{"formula": "AgBi2", "sg": "R-3m", "xc": "DFT-PBE", "remark": "without LO-TO splitting", "top optical phonon [cm⁻¹]": 109}
{"formula": "Fe2CoNi5", "sg": "Pmmm", "case": "ε_biax = -2.4% in the (100) plane, all other strains zero", "xc": "DFT-PBEsol", "density of states within about 0.2 eV of the Fermi level [states/eV per atom]": 0.636, "spin polarisation near the Fermi level [%]": -52.67, "largest spin moment on one atom [μB]": 2.700, "energy relative to the unstrained cell [meV/atom]": 20.67, "mean in-plane stress, positive in tension [GPa]": -13.91}
{"formula": "TaNbO5", "sg": "P21/m", "case": "+2.25% shear strain between [010] and [100]", "xc": "DFT-PBEsol", "mean electron mass [electron masses]": 0.61}
{"formula": "NiAs-type SnCu", "sg": "P63/mmc", "xc": "DFT-PBE", "density of states within about 0.2 eV of the Fermi level [states/eV per atom]": 0.333, "mean Fermi velocity [10⁵ m/s]": 11.08, "Drude plasma energy (mean over directions) [eV]": 8.084, "Drude plasma energy (in the basal plane) [eV]": 8.371, "Drude plasma energy (along c) [eV]": 7.477, "resistivity times mean free path, ρλ (mean over directions) [10⁻¹⁶ Ω m²]": 9.086}
{"formula": "Sr2Zr2O3Te3", "sg": "Pmmm", "xc": "SevenNet-0 (machine-learned potential)", "lowest optical phonon at the zone centre (negative if imaginary) [cm⁻¹]": -389.2}
{"formula": "CdZnGe2O6", "sg": "R3", "xc": "MACE-MPA-0 (machine-learned potential)", "bulk modulus [GPa]": 97}
{"formula": "AlB2-type NbB2", "sg": "P6/mmm", "case": "at p = 2.5 GPa", "xc": "DFT-PBE", "resistivity times mean free path, ρλ (in the basal plane) [10⁻¹⁶ Ω m²]": 6.092, "resistivity times mean free path, ρλ (along c) [10⁻¹⁶ Ω m²]": 5.917}
{"formula": "Al2Sc5N7", "sg": "I-4m2", "xc": "MACE-MPA-0 (machine-learned potential)", "shear modulus (Hill average) [GPa]": 47.69, "Young's modulus (Hill average) [GPa]": 129.6, "elastic constant C11 [GPa]": 263.8, "elastic constant C12 [GPa]": 105.1, "elastic constant C13 [GPa]": 137.2, "elastic constant C33 [GPa]": 148.5}
{"formula": "ScAlO3", "sg": "Cm", "xc": "MACE-MPA-0+D3(BJ) (machine-learned potential)", "lowest optical phonon at the zone centre (negative if imaginary) [cm⁻¹]": 147.4}
{"formula": "SrFeF4", "sg": "Cmc2_1", "xc": "DFT-r2SCAN", "net moment [μB per atom]": 0.0}
{"formula": "4H-Ag", "sg": "P63/mmc", "xc": "PET-OMat-S (machine-learned potential)", "energy relative to the R-3m structure [meV/atom]": -0.09}
{"formula": "Cr3SnO8", "sg": "C2/m", "case": "at p = 9 GPa", "xc": "DFT-PBEsol", "lattice constant a [Å]": 8.719, "lattice constant b [Å]": 5.929, "lattice constant c [Å]": 4.481, "density [g/cm³]": 5.774, "mean distance to the nearest neighbour [Å]": 1.877, "shortest distance from Sn to its first shell of neighbours [Å]": 2.001}
{"formula": "Sc2Ge2S5", "sg": "P-3m1", "xc": "DFT (LDA)", "mean electron mass [electron masses]": 0.36}
{"formula": "Ir3Te5Se", "sg": "Cm", "xc": "DFT (LDA)", "density of states within about 0.2 eV of the Fermi level [states/eV per atom]": 0.205}
{"formula": "InGa3AlSb5", "sg": "Imm2", "case": "-1.2% (001) biaxial strain", "xc": "MACE-MPA-0 (machine-learned potential)", "volume [Å³ per atom]": 31}
{"formula": "K2ClI", "sg": "R-3m", "xc": "RPBE", "energy of formation [eV per atom]": -1.7}
{"formula": "RbCdF3", "sg": "Pm-3m", "case": "-2.25% biaxial strain in the (110) plane", "xc": "DFT-PBE", "remark": "doubtful", "hole mass (harmonic mean over directions) [m_e]": 0.974}
{"formula": "Bi2Pd", "sg": "I4/mmm", "xc": "DFT (LDA)", "density of states within about 0.2 eV of the Fermi level [states/eV per atom]": 0.395, "mean Fermi velocity [10⁵ m/s]": 8.951}
{"formula": "FeC2N2S2", "sg": "P-1", "case": "+1.6% (001) biaxial strain", "xc": "rVV10", "largest spin moment on one atom [μB]": 1.607, "energy relative to the unstrained cell [meV/atom]": 2.694, "mean in-plane stress, positive in tension [GPa]": 1.702, "experiment": "unstrained FeC2N2S2 (C2/m): ordered moment = 4.95 μB (for Fe, 10 K, neutron powder diffraction)"}
{"formula": "MgPbSSe", "sg": "R3m", "xc": "PET-OMAD-S (machine-learned potential)", "elastic constant C44 [GPa]": 39.34, "Poisson's ratio (Hill average)": 0.276, "longitudinal speed of sound in a polycrystal [km/s]": 4.003, "transverse speed of sound in a polycrystal [km/s]": 2.227, "elastic Debye temperature [K]": 260.3}
{"formula": "NaLiH2S2", "sg": "Pccm", "xc": "DFT-PBE", "density [g/cm³]": 1.369, "mean distance to the nearest neighbour [Å]": 1.799, "lattice constant a [Å]": 5.503, "lattice constant b [Å]": 6.284, "lattice constant c [Å]": 6.738, "mean distance from the Li site to its 8 nearest neighbours [Å]": 2.666}
{"formula": "WReS3Se", "sg": "P3m1", "xc": "PBE+D3(BJ)", "density [g/cm³]": 8.366, "mean distance to the nearest neighbour [Å]": 2.421, "lattice constant a [Å]": 3.221, "lattice constant c [Å]": 12.04, "mean distance from the W site to its 6 nearest neighbours [Å]": 2.474}
{"formula": "Al3PAs2", "sg": "P3m1", "xc": "revPBE+D3(BJ)", "mean electron mass [electron masses]": 0.32}
{"formula": "Na2CdPbO4", "sg": "I-4m2", "case": "at p = 3 GPa", "xc": "PBE+D3", "computed band gap [eV]": 0.4}